{"formula": "MgTiNi2Sb2", "sg": "P-4m2", "xc": "PBE", "theoretical density [g/cm^3]": 6.63, "energy relative to competing phases [meV atom⁻¹]": -101, "energy of cohesion [eV atom⁻¹]": 4.16}
{"formula": "Na4AuTeO6", "sg": "No. 12", "xc": "r²SCAN", "net magnetic moment μ [μB/atom]": 0.0}
{"formula": "RbReO4", "sg": "I41/a", "xc": "HSE06", "calculated electronic band gap [eV]": 5.8}
{"formula": "potassium tetrachlorocobaltate(II)", "sg": "No. 11", "xc": "r2SCAN+U", "remark": "the magnetic order is undecided", "maximum local moment m_max [Bohr magnetons]": 2.58, "μ_0M_s [T]": 0.00, "energetic preference for ferromagnetism over the lowest-lying alternative ordering [meV per magnetic atom]": 0.0}
{"formula": "Ba2LaNbO6", "sg": "No. 225", "xc": "r²SCAN", "shear modulus [GPa]": 46, "tensile modulus [GPa]": 124}
{"formula": "Tl2CoI4", "sg": "I-42m", "xc": "r²SCAN", "theoretical density [g/cm^3]": 5.88, "energy relative to competing phases [meV atom⁻¹]": 19, "energy of cohesion [eV atom⁻¹]": 2.54}
{"formula": "vacancy-ordered double perovskite rubidium hexaiodoplatinate", "case": "start: r²SCAN", "xc": "G₀W₀@r2SCAN", "G0W0-corrected r2SCAN minimum direct band gap [eV]": 1.75, "minimum direct gap minus fundamental gap from G0W0 on top of r2SCAN [eV]": 0.00, "experimental value": "band gap = 1.33 eV (powder)"}
{"formula": "PmMg12In2Bi11", "sg": "No. 2", "xc": "a learned potential, on a structure that the potential relaxed and DFT didn't", "V_MLIP (MLIP-relaxed geometry, not DFT-relaxed) [A^3/atom]": 31.70, "E_f (MLIP energy and geometry, not DFT-relaxed) [eV atom⁻¹]": -0.237, "MLIP energy above competing phases (MLIP-relaxed structure, no DFT relaxation) [meV atom⁻¹]": 91}
{"formula": "Na3NiMn2O6", "sg": "No. 5", "xc": "PBE", "net magnetic moment μ [μB/atom]": 0.0}
{"formula": "CsNa2MnS4", "sg": "I-42m", "xc": "PBE", "average volume per atom [A^3/atom]": 28}
{"formula": "La3NbSb5", "sg": "No. 189", "case": "no spin", "xc": "r²SCAN", "average volume per atom [A^3/atom]": 28}
{"formula": "Y2Rh3Ir3B", "sg": "No. 160", "xc": "r²SCAN", "shear modulus [GPa]": 103, "tensile modulus [GPa]": 267}